Simulation summary

formula; symmetry; case; method; volume [Å³/atom]; experiment
zinc-blende GaSb; F-43m; uniaxial strain ε = +1.5% along [111]; PET-OMAD-S (machine-learned potential); 28.8; -
Cu3Se2; P-421m; +2.25% biaxial strain in the (001) plane; PET-OMat-S (machine-learned potential); 18.0; unstrained Cu3Se2 (P-421m): volume 17.54 Å³/atom (diffraction)
tetragonal Sr2ZrTiO6; P4mm; pressure: 2 GPa; PET-MAD-S 1.6 (machine-learned potential); 13.0; -
high quartz (SiO2); -; under biaxial strain of -3% in the (11-20) plane; DFT-PBE; 13.8; unstrained SiO2 (P6222): volume 13.23 Å³/atom (diffraction)